Simulation summary

L12 NbRh3
functional: PBE
bulk modulus: 250 GPa

sodium iodide (space group Fm-3m)
functional: PBEsol
bulk modulus: 17 GPa
measured: bulk modulus 15.1 GPa (NaCl structure, 298 K, adiabatic)

rutile osmium dioxide, at 7.5 GPa
functional: PET-OMAD-S (machine-learned potential)
bulk modulus: 316 GPa

TiAgGa2 (space group P4/mmm)
functional: PBEsol
bulk modulus: 121 GPa

zircon-type hafnium silicate, at 12 GPa
functional: PBEsol
bulk modulus: 286 GPa

NaCl-type cesium fluoride, at 1 GPa
functional: PET-OMAD-S (machine-learned potential)
bulk modulus: 29 GPa
measured: CsF (rock-salt, Fm-3m) at ambient pressure: bulk modulus 23.5 GPa

Zr3Hf (space group Pm-3m)
functional: revPBE
bulk modulus: 91 GPa

B2 NiAl (space group Pm-3m)
functional: PET-OMAD-S (machine-learned potential)
bulk modulus: 156 GPa
measured: bulk modulus 166 GPa

LaCdGe (space group P6_3mc)
functional: PET-OMAD-S (machine-learned potential)
bulk modulus: 63 GPa

Pb (space group Fm-3m)
functional: PBEsol
bulk modulus: 49 GPa
measured: bulk modulus 43 GPa (fcc)

CrB-type BaPb
functional: PET-OMAD-S (machine-learned potential)
bulk modulus: 22 GPa

Pb2TeSe (space group P4/mmm)
functional: PBE
bulk modulus: 42 GPa

InGaB2N4 (space group I-4)
functional: PBEsol
bulk modulus: 246 GPa

zinc-blende AlP (space group F-43m)
functional: PET-OMAD-S (machine-learned potential)
bulk modulus: 83 GPa
measured: bulk modulus 95 GPa

boron nitride (space group F-43m), +1% biaxial strain in the (001) plane
functional: PBEsol
bulk modulus: 364 GPa
measured: unstrained BN (zinc blende, F-43m): bulk modulus 400 GPa (Brillouin scattering)

half-Heusler TiNiGe (space group F-43m)
functional: PBEsol
bulk modulus: 160 GPa